Calculated properties

PBEsol predicts that ScInN2 [P4mm] (remark: without LO-TO splitting) has a maximum zone-center phonon frequency (no LO-TO splitting) of 623 1/cm.
optB88-vdW predicts that CGe2Si5 [Pmm2] has a formation energy from the elements of 0.23 eV per atom.
r2SCAN+SOC gives MoWNb₂ [P4/mmm] a volume of 16.7 Å³ per atom.
r2SCAN predicts that CdBeO₂ [I4̄2d] (at 12 GPa) has an ε(0) of 10.9.
In the lab, unstrained RuO2 (P42/mnm) shows a volume of 10.46 Å³/atom (diffraction). r2SCAN+SOC gives rutile RuO₂ (-2.25% biaxial strain in the (001) plane) a volume of 10.1 Å³ per atom.
PBEsol predicts that Ga₃B₂P₃Sb₂ [R3m] (-0.5% biaxial strain in the (0001) plane) has a volume of 19.1 Å³ per atom.
r2SCAN+D4 predicts that TlLiZn3O4 [Cm] has a directionally averaged hole effective mass (harmonic mean) of 0.875 m_0.
r2SCAN predicts that RbCsGeCl₄ [I4mm] (+1% uniaxial strain along [110]) has a volume of 33.1 Å³ per atom.
PBEsol gives Hf2TaIrO8 [Cmm2] a wavenumber of the lowest-lying optical phonon at the Brillouin zone centre (negative if imaginary) of 55.30 1/cm.
PBEsol predicts that AlB₅P₅As [Pm] (+1% uniaxial strain along [010]) has a wavenumber of the lowest-lying optical phonon at the Brillouin zone centre (negative if imaginary) of 29.32 1/cm.
PBEsol gives Sr5CaGa4As8 [C2] a volume of 25.8 Å³ per atom.
PBEsol gives K₂TeBr₄I₂ [I4/m] (+3% biaxial strain in the (001) plane) a volume of 36.8 Å³ per atom.
vdW-DF-cx predicts that RuNiSrSiGe [C222₁] has a near-Fermi-level density of states (DOS, window half-width ≈ 0.4 eV) of 0.448 states/eV per atom.
HSE06 gives Al4P3Sb [Amm2] a volume of 22.5 Å³ per atom.
PET-OMAD-S (machine-learned potential) gives tetragonal Pt₂Si (remark: doubtful) a wavenumber of the lowest-lying optical phonon at the Brillouin zone centre (negative if imaginary) of 161.7 1/cm.
PBEsol gives Al₃GaAs₃Sb [P3m1] (+2.4% biaxial strain in the (0001) plane) (remark: doubtful: the gap is so narrow that the bands may be crossed or inverted) a calculated energy gap of 0.02 eV.
r2SCAN+D3(BJ) predicts that PtSnTiS₆ [P3m1] (on the lattice of TiSnPtSe6) has a mean nearest-neighbor separation of 2.504 angstrom and an average of the 3 shortest interatomic distances from the S site of 2.504 angstrom.
PET-OMat-S (machine-learned potential) predicts that Ga₂AlPt₉ [P3̄m1] has a volume of 15.2 Å³ per atom.
HSE06 gives Tl2PdClBr3 [Amm2] a formation energy from the elements of -0.87 eV per atom.
r2SCAN+SOC predicts that PbGeTe₄ [I422] (+1% biaxial strain in the (001) plane) has a near-Fermi-level density of states (DOS, window half-width ≈ 0.2 eV) of 0.127 states/eV per atom, an E(ε) − E(0) of 1.603 meV atom⁻¹ and a mean in-plane normal stress in the tension-positive convention of 0.828 GPa.
B3LYP+SOC predicts that AlGaBeSe₄ [I4̄] (-1.6% biaxial strain in the (001) plane) has a volume of 23.1 Å³ per atom.
PBEsol+U predicts that Be2CdZnTe4 [P3m1] has a wavenumber of the lowest-lying optical phonon at the Brillouin zone centre (negative if imaginary) of 27.70 1/cm, a relative permittivity ε_r (electronic contribution, averaged over directions) of 8.059 and a n_∞ (orientational average) of 2.839.
LDA gives Co10TiAl [Imm2] a magnetic moment per atom of 0.92 Bohr magnetons per atom.
PET-OMat-S (machine-learned potential) predicts that GaIrMg [I4mm] (+2% biaxial strain in the (001) plane) has a volume of 15.7 Å³ per atom.
PBEsol predicts that CdPbSe₂ [R3̄m] (+1% uniaxial strain along [0001]) has a wavenumber of the lowest-lying optical phonon at the Brillouin zone centre (negative if imaginary) of 62.24 1/cm, a Tr(κ_L)/3 at 300 K of 1.369 W/m·K, a phonon thermal conductivity perpendicular to the c-axis at 300 K of 1.294 W/m·K, a lattice thermal conductivity in the c direction at 300 K of 1.520 W/m·K and an average κ_L at 300 K (isotopically pure) of 1.373 W/m·K.
LDA predicts that AsTe [I4/mmm] has a formation energy from the elements of 0.08 eV per atom.
As measured, InP (phase not stated) has a band gap of 1.4 eV (at 0 or 4 K). HSE06 predicts that InP [I4/m] has a calculated energy gap of 0.00 eV.
PBEsol predicts that GaCu₂Mn [P4/mmm] (remark: not the ground state) has an elastic modulus C12 of 127.9 GPa, an elastic modulus C13 of 118.9 GPa, an elastic modulus C33 of 225.5 GPa, an elastic modulus C44 of 92.12 GPa, a maximum local spin moment of 2.542 μ_B and a ν_H of 0.303.
HSEsol predicts that KRbCsSb [F4̄3m] has a calculated direct gap E_g,dir of 1.608 eV.
r2SCAN gives MoNb₄Ta [Cmmm] (-2% uniaxial strain along [100]) (remark: without LO-TO splitting) a maximum zone-center phonon frequency (no LO-TO splitting) of 238 1/cm.
HISS gives PdZr₈ [I4/mmm] a calculated energy gap of 0.00 eV.
LAK predicts that AuYO₂ [R3̄m] has a formation energy from the elements of -2.59 eV per atom.